DFT results

SrSnS3 (R-3c), on the lattice of BaSnS3 by DFT (PBEsol) → min. optical phonon freq. at Γ (imag. as negative) -82.16 cm-1
kawazulite (Bi₂Te₂Se), under uniaxial strain of +3% in the [11̄00] direction, other dimensions fixed by r2SCAN+D3(BJ) → calculated direct gap Eg,dir 0.463 eV; vs observed: unstrained Bi2Te2Se (kawazulite, rhombohedral tetradymite-type, R-3m): band gap 0.3 eV (single crystal, 295 K, infrared reflectance with Kramers-Kronig analysis)
Ir2 W1 (Cmcm) by MS2 → N(E) within ~0.2 eV of EF 0.554 states/eV per atom
As1 Ba1 Hg1 Na1 (F4̄3m) by DFT (LDA) → calculated direct gap Eg,dir 0.854 eV
Hf1 N2 Nb1 (Pmmn) by hybrid DFT (HSE06) → N(E) within ~0.2 eV of EF 0.247 states/eV per atom
Al2 Bi5 Ga3 (C2) by DFT (LDA) → N(E) within ~0.4 eV of EF 0.058 states/eV per atom
Al1 Cd1 Ga1 S1 Se3 (P1), (001) plane strained biaxially by +1% by DFT (PBEsol) → calculated direct gap Eg,dir 1.907 eV
Ac1 Cs2 La1 S4 (P2/m) by hybrid DFT (HSE06) → mean atomic volume 33.9 Å³/atom
Al1 Hg1 In1 Se4 (I4̄) by PET-OMAD-S (machine-learned potential) → isotropic shear modulus μ (Hill approximation) 16.75 GPa, Young's modulus (Voigt–Reuss–Hill average) 42.58 GPa, single-crystal elastic constant C11 44.14 GPa, single-crystal elastic constant C12 19.45 GPa, single-crystal elastic constant C13 26.71 GPa, single-crystal elastic constant C33 47.09 GPa
C3 Mo1 Nb1 Zr2 (R3m) by DFT (r2SCAN) → theoretical density 7.359 g/cc, average nearest-neighbor distance 2.231 Å, length of lattice vector a 3.184 Å, lattice parameter c 31.39 Å, avg. 1NN shell distance (Zr site) 2.306 Å
Al1 In1 P1 Sb1 (Pmm2), external pressure of 1 GPa by DFT (r2SCAN) → mean atomic volume 26.8 Å³/atom
CsPb2F5 (I4/mmm), -0.8% uniaxial strain along [100] by DD-r2SCANH → calculated energy band gap 6.42 eV
La4 O12 Ti3 (R3̄), (112̄0) plane strained biaxially by -1.2% by PET-OMat-S (machine-learned potential) → mean atomic volume 12.4 Å³/atom; vs observed: unstrained La4 O12 Ti3 (R-3): volume 12.33 Å³/atom (diffraction)
S1 Se1 Te1 Zn3 (Imm2) by DFT (PBEsol) → effective mass of electrons 0.11 m_0
NaPN2 (Fd-3m) by BLYP (remark: doubtful: it includes the strain energy of another functional's geometry) → enthalpy of formation -0.30 eV/atom
O1 P4 Pd2 S11 (P2) by DFT (r2SCAN) → one-third of the trace of the high-frequency dielectric tensor 6.879, static refractive index n(0) averaged over directions 2.623
N3 W1 Y1 (Pm) by TASK → reciprocal of the direction-averaged inverse hole effective mass 0.528 m_0
C3 Nb1 Ti2 W3 (P3m1), same cell size and shape as NbW₃Mo₂C₃ by DFT (r2SCAN) → N(E) within ~0.2 eV of EF 0.386 states/eV per atom
Al4 Ca1 Ga3 (P4/mmm) by HSE12 → min. optical phonon freq. at Γ (imag. as negative) 37.03 cm-1
GaAl4As5 (I-4m2), on the lattice of GaAl4P5 by DFT (r2SCAN) → average nearest-neighbor distance 2.370 Å, mean distance d_avg of the 4 nearest atoms from the As site 2.370 Å
Pt3 Si2 Zr1 (P6/mmm) by BEEF-vdW → enthalpy of formation -0.55 eV/atom
NbCo2Pt (Fm-3m) by hybrid DFT (HSE06) → mean atomic volume 14.1 Å³/atom
Au2 Cu1 (I4/mcm) by MS-PBEl (remark: doubtful) → N(E) within ~0.2 eV of EF 0.333 states/eV per atom
Al1 As2 Ga2 N1 (Cm) by DFT (r2SCAN) → enthalpy of formation -0.46 eV/atom